First-principles data

[AM05] Cu2PdSn in Fm-3m (remark: doubtful: it includes the strain energy of another functional's geometry): E_form = -0.16 eV/atom
[PBEsol] Sc2AlN3 in C2/m, C2/m atomic arrangement with 39% mixed pairs: E_form = -1.78 eV/atom
[PBE] zirconia in C2/m: E_form = -3.41 eV/atom [measured: ZrO2 (monoclinic, P21/c): formation enthalpy -1080 kJ/mol, or -3.73 eV/atom (298 K)]
[r²SCAN] Pt3NiGeSi3 in Pm: E_form = -0.58 eV/atom
[PBEsol] MnNiTi2O6 in R3 (remark: not the ground state): E_form = -2.29 eV/atom
[r²SCAN] NaLi3H4 in Pmmm: E_form = -0.40 eV/atom
[SevenNet-l3i5 (machine-learned potential)] LiCuCl2 in P4/mmm: E_form = -1.05 eV/atom
[PBE+D3] β-ZnP2 in P21/c (remark: doubtful: it includes the strain energy of another functional's geometry): E_form = -0.22 eV/atom [measured: ZnP2 (tetragonal, P41212): formation enthalpy -101.7 kJ/mol (298 K)]
[SCAN] copper(II) sulfide in Fm-3m (remark: doubtful: it includes the strain energy of another functional's geometry): E_form = -0.17 eV/atom [measured: CuS (hexagonal, P63/mmc): formation enthalpy -53 kJ/mol]
[PBE] Ti12Cd2TlSn in P-6m2 (remark: doubtful: it includes the strain energy of another functional's geometry): E_form = -0.03 eV/atom
[optB86b-vdW] ZnGeN2 in P-6m2: E_form = 0.60 eV/atom
[r²SCAN] cobalt ditelluride in P63/mmc (remark: doubtful: it includes the strain energy of another functional's geometry): E_form = 0.00 eV/atom [measured: CoTe2 (Pnnm): formation enthalpy -19.5 kcal/mol (measured at 603-723 K, corrected to 298 K with estimated heat capacity change, emf cell)]
[vdW-DF] WTaS4 in R3m (remark: doubtful: it includes the strain energy of another functional's geometry): E_form = -1.00 eV/atom
[PBE+SOC] CuMgSe2 in R3m (remark: doubtful: it includes the strain energy of another functional's geometry): E_form = -0.55 eV/atom
[PBEsol] Zr2S3Te in R-3m: E_form = -1.39 eV/atom
[r²SCAN] Hg2BiCl in R3m (remark: doubtful: it includes the strain energy of another functional's geometry): E_form = -0.15 eV/atom
[PET-OMat-S (machine-learned potential)] HfTaN2 in Pmmn: E_form = -1.45 eV/atom
[BLYP] MgHg3Zn2Te6 in P3m1: E_form = -0.45 eV/atom
[PET-OMAD-S (machine-learned potential)] LuInAl2As4 in P4/mmm: E_form = -0.36 eV/atom
[r²SCAN] Ge2Pb5C5 in P3m1 (remark: doubtful: it includes the strain energy of another functional's geometry): E_form = 1.40 eV/atom
[r²SCAN] PbCdS2 in Pmn21 (remark: doubtful: it includes the strain energy of another functional's geometry): E_form = -0.64 eV/atom
[MS2] bismuth antimonide in P2/m: E_form = 0.01 eV/atom
[LDA] Cu4AlGa3O8 in P-3m1: E_form = -1.73 eV/atom
[PBEsol] FeCo2MnNi4 in P-4m2: E_form = -0.03 eV/atom
[PBEsol] KNaGeAs2 in Ima2 (remark: doubtful: it includes the strain energy of another functional's geometry): E_form = -0.30 eV/atom
[MACE-MPA-0 (machine-learned potential)] Ti2ZrMoSi4 in C2/m: E_form = -0.55 eV/atom
[PBEsol] Cd3Be3S5Se in Cm: E_form = -0.71 eV/atom
[r²SCAN] lead zirconate in P4mm: E_form = -2.78 eV/atom
[MACE-MPA-0+D3(BJ) (machine-learned potential)] BaSr2Ti3O9 in P4/mmm: E_form = -3.36 eV/atom
[SevenNet-0 (machine-learned potential)] HfTiSe4 in P21/m, P21/m order with 50% unlike pairs: E_form = -1.13 eV/atom
[PBE] Na2TaNbO6 in P4/m (remark: doubtful: it includes the strain energy of another functional's geometry): E_form = -2.59 eV/atom
[LAK] Co2FeAl in Fm-3m (remark: doubtful: it includes the strain energy of another functional's geometry): E_form = -0.32 eV/atom [measured: Co2FeAl (alloy, Pm-3m): formation enthalpy -90 kJ/mol (298 K, high-temperature direct synthesis calorimetry)]